At the PBEsol level, ThFeH6 [R-3m] shows a computed largest Eg near the Fermi energy of 1.270 eV and a computed energy gap between occupied and unoccupied states of 1.270 eV. At the PBEsol level, a P-on-Se substitution (site 2 of 4) in Cd₃SSe₂ [P3m1] (doped with 8.33% phosphorus) (remark: doubtful: the moment doesn't fit the electron count, so bands are partly filled on this k-mesh) shows a computed largest Eg near the Fermi energy of 0.288 eV and a computed energy gap between occupied and unoccupied states of 0.000 eV. At the r2SCAN level, Cs₂U₂O₇ [C2/m] shows a computed largest Eg near the Fermi energy of 1.941 eV and a computed energy gap between occupied and unoccupied states of 1.941 eV. At the HSE06 level, a neutral Al interstitial in ScAlN₂ [Pmc2₁] (32-site supercell) (remark: doubtful: the moment doesn't fit the electron count, so bands are partly filled on this k-mesh) shows a computed largest Eg near the Fermi energy of 2.065 eV, a computed energy gap between occupied and unoccupied states of 0.000 eV, a M_tot per cell of 1.75 μB and a maximum local spin moment of 0.141 μB. At the LC-ωPBE level, a Fe-on-Mn substitution in PdBi₂MnO₆ [R3] (1 of 4 replaced) (remark: not the ground state; doubtful: the moment doesn't fit the electron count, so bands are partly filled on this k-mesh) shows a computed largest Eg near the Fermi energy of 0.938 eV, a computed energy gap between occupied and unoccupied states of 0.000 eV, a M_tot per cell of 8 μB and a maximum local spin moment of 4.154 μB. According to BLYP, a neutral vacant O site (site 1 of 4) in CdSnGe₂O₇ [Imma] (44-site supercell) has a computed largest Eg near the Fermi energy of 0.788 eV and a computed energy gap between occupied and unoccupied states of 0.788 eV. At the HSE06 level, neutral O at an interstitial site in AcGaF₆ [R3̄m] (24-site supercell) shows a computed largest Eg near the Fermi energy of 4.521 eV, a computed energy gap between occupied and unoccupied states of 4.521 eV, a M_tot per cell of 2 μB and a maximum local spin moment of 1.632 μB. According to HSE06, a Se-on-O substitution (site 2 of 3) in SrTa₄O₁₁ [P6₃22] (1 of 22 replaced) has a computed largest Eg near the Fermi energy of 3.346 eV and a computed energy gap between occupied and unoccupied states of 3.346 eV. According to r2SCAN+SOC, MgCd₂Zn₃Se₆ [Cm] has a computed largest Eg near the Fermi energy of 1.567 eV and a computed energy gap between occupied and unoccupied states of 1.567 eV. At the PBE0-1/3 level, a Na-on-Li substitution in LiBaBO₃ [P2₁/c] (1 of 4 replaced) shows a computed largest Eg near the Fermi energy of 7.607 eV and a computed energy gap between occupied and unoccupied states of 7.607 eV. According to r2SCAN0+SOC, Ta substituting for Sc (6-fold site) in ScO [R-3m] (7.14% Ta) (remark: doubtful: the cell isn't fully relaxed) has a computed largest Eg near the Fermi energy of 0.792 eV and a computed energy gap between occupied and unoccupied states of 0.792 eV. At the HSE03 level, Ga5AlN2P4 [Cm] shows a computed largest Eg near the Fermi energy of 0.979 eV and a computed energy gap between occupied and unoccupied states of 0.979 eV. At the HSE06 level, a neutral C interstitial in Si₆C₅Ge [C222] (72-site supercell) shows a computed largest Eg near the Fermi energy of 0.351 eV and a computed energy gap between occupied and unoccupied states of 0.351 eV. According to PBEsol, Ga₁₃Pb₂Al₁₀N₂₅ [P1] (middle pair) has a computed largest Eg near the Fermi energy of 1.478 eV and a computed energy gap between occupied and unoccupied states of 0.108 eV. At the DD-RSH-CAM level, a Mo-on-As substitution in NaH₄AsO₅ [P2₁/m] (1 of 4 replaced) shows a computed largest Eg near the Fermi energy of 6.472 eV, a computed energy gap between occupied and unoccupied states of 6.472 eV, a M_tot per cell of 1 μB and a maximum local spin moment of 0.529 μB. According to r2SCAN, a Sn-on-Te substitution in wurtzite ZnTe [P6₃mc] (1 of 18 replaced) has a computed largest Eg near the Fermi energy of 1.259 eV and a computed energy gap between occupied and unoccupied states of 0.000 eV. In the lab, ZnTe (P63mc) shows a band gap of 2.3 eV (nanostructure, micro-photoluminescence of single nanowires at room temperature). At the HSE06 level, Ge₂Sb₄Se₃Te₅ [Cm] shows a computed largest Eg near the Fermi energy of 0.331 eV and a computed energy gap between occupied and unoccupied states of 0.331 eV. At the r2SCAN+rVV10 level, Pb₇Se₆Te [R3̄m] shows a computed largest Eg near the Fermi energy of 0.613 eV and a computed energy gap between occupied and unoccupied states of 0.613 eV. According to evGW@r2SCAN, a neutral vacant O site in NaCd₂GaO₄ [I4̄2m] (40-site supercell) has a computed largest Eg near the Fermi energy of 3.168 eV and a computed energy gap between occupied and unoccupied states of 3.168 eV. At the r2SCAN+D4 level, SrCd₁₂C₁₃N₂₆ [R3̄] shows a computed largest Eg near the Fermi energy of 2.801 eV and a computed energy gap between occupied and unoccupied states of 2.801 eV. At the DSH level, scheelite-type HfGeO₄ shows a computed largest Eg near the Fermi energy of 7.454 eV and a computed energy gap between occupied and unoccupied states of 7.454 eV. According to HSE06, Sc₂InGaN₄ [R3m] has a computed largest Eg near the Fermi energy of 2.129 eV and a computed energy gap between occupied and unoccupied states of 2.129 eV. At the HSE06 level, a neutral O vacancy (next to 2 Ca and 4 Sr) in Sr3CaO4 [Pm-3m] (32-atom cell) shows a computed largest Eg near the Fermi energy of 3.184 eV and a computed energy gap between occupied and unoccupied states of 1.157 eV. At the HISS level, Al₃P₂As [P4̄m2] shows a computed largest Eg near the Fermi energy of 2.407 eV and a computed energy gap between occupied and unoccupied states of 2.407 eV.